Simulation summary

* PtZrSe4, sheet: HSE06 calculated minimum direct band gap 1.113 eV
* NbReS4, nanosheet: HSE06@PBE calculated minimum direct band gap 1.980 eV
* ordered YTa0.5Nb0.5O4 (space group P2), constrained to the Sc2TaNbO8 lattice: PBEsol calculated minimum direct band gap 3.742 eV
* MgPb2S2Se (space group Immm), -1.2% (001) biaxial strain: SCAN calculated minimum direct band gap 1.465 eV
* Li6NBr3 (space group I4/m), starting from the monoclinic Cm structure: MS2 calculated minimum direct band gap 2.833 eV
* beta-Si3N4 (space group P63/m), +1.5% biaxial strain in the (0001) plane, other dimensions held: GFN1-xTB (tight binding) calculated minimum direct band gap 4.881 eV [experiment: unstrained Si3N4 (c (cubic), Fd-3m): band gap = 4.8 eV]
* CsRbO (space group F-43m): HSE06@PBE calculated minimum direct band gap 3.707 eV
* BaZrPb2O7 (space group Imma): LAK calculated minimum direct band gap 1.008 eV
* Mg2SiO4 (space group P-3m1): HSE06 calculated minimum direct band gap 4.566 eV [experiment: Mg2SiO4 (forsterite, Pnma): band gap = 8.7 eV (300 K, normal-incidence specular reflectance)]
* ordered AlP0.75As0.25 (space group Amm2), under biaxial strain of +2% in the (001) plane, other dimensions fixed: LDA calculated minimum direct band gap 1.353 eV
* KBiO2 (space group R-3m), at 5 GPa: HSE06@PBE calculated minimum direct band gap 2.836 eV
* Tl2InCl3 (space group Cmmm): HSE06@PBE calculated minimum direct band gap 2.044 eV
* YNbO4 (space group P-4m2), at 4 GPa: PBE calculated minimum direct band gap 2.119 eV [experiment: YNbO4 (C2/c) at ambient pressure: optical gap = 4.3 eV (luminescence excitation spectrum)]
* BeCd4Zn3Te8 (space group Pm): r2SCAN calculated minimum direct band gap 1.687 eV
* ordered Sc0.25In0.75N (space group Cm), +1.6% (001) biaxial strain: PBE calculated minimum direct band gap 0.732 eV
* SiO2 (space group P6222), -0.8% (11-20) biaxial strain: HSE06@PBE calculated minimum direct band gap 7.621 eV [experiment: unstrained SiO2 (P42/mnm): optical gap = 8.75 eV (single crystal, 290 K, optical absorption threshold)]
* MoRe2Se4 (space group P1): r2SCAN calculated minimum direct band gap 1.392 eV
* BN (space group P-6m2), under biaxial strain of -2.4% in the (0001) plane, other dimensions fixed: r²SCAN+rVV10 calculated minimum direct band gap 5.306 eV [experiment: BN (hexagonal (layered), P63/mmc): smallest direct gap = 6.42 eV (film, 300 K, photocurrent excitation spectroscopy)]
* MoSSe (space group P-6m2), +3.6% shear strain between [1-100] and [11-20]: HSE06@PBE calculated minimum direct band gap 1.475 eV
* γ-CuBr (space group F-43m): HSE06 calculated minimum direct band gap 1.657 eV [experiment: band gap = 2.94 eV (cubic, 300 K, direct)]
* ordered Sc0.5Al0.5N (space group P3m1): rSCAN calculated minimum direct band gap 3.621 eV
* Li2FeO3 (space group Cmc21): PBEsol0 (remark: doubtful: the step to a band edge, which was taken from another method's bands, may not hold here) calculated minimum direct band gap 3.019 eV
* LuTaO4 (space group P-4m2): PW91 calculated minimum direct band gap 2.671 eV
* YSc4GaN6 (space group Cm), constrained to the YSc4InN6 lattice: rSCAN calculated minimum direct band gap 0.980 eV